GeSi3O8 (space group P312) / r²SCAN / atomic volume 16 Å³/atom
RbH2PO4 (space group P21/m) / GGA-PBE / atomic volume 14 Å³/atom; vs experiment: volume = 13.58 Å³/atom (diffraction)
RuCoSi2 (space group P21) / MACE-MPA-0 (machine-learned potential) / atomic volume 12 Å³/atom
cinnabar (mercury sulfide) (space group P3221) / LDA / atomic volume 22 Å³/atom; vs experiment: volume = 23.55 Å³/atom (diffraction)
RuCoPdNi (space group Pmmm), +1.5% (001) biaxial strain / PET-OMat-S (machine-learned potential) / atomic volume 13 Å³/atom
GaAlP2 (space group R3m), at 0.5 GPa / GGA-PBE / atomic volume 21 Å³/atom
V3Mn3Sn2 (space group Pm), under uniaxial strain of -1% in the [010] direction / GGA-PBEsol / atomic volume 14 Å³/atom
Sr2HfPbO6 (space group Fm-3m) / MACE-MPA-0 (machine-learned potential) / atomic volume 15 Å³/atom
MoReSe4 (space group P-6m2) / rev-vdW-DF2 / atomic volume 20 Å³/atom
HfMoN2 (space group P-6m2), external pressure of 6 GPa / GGA-PBEsol / atomic volume 11 Å³/atom
Cs2Al2SO3 (space group R-3m) / SevenNet-0 (machine-learned potential) / atomic volume 21 Å³/atom
rock-salt hafnium nitride / MACE-MPA-0 (machine-learned potential) / atomic volume 12 Å³/atom; vs experiment: volume = 11.53 Å³/atom (diffraction)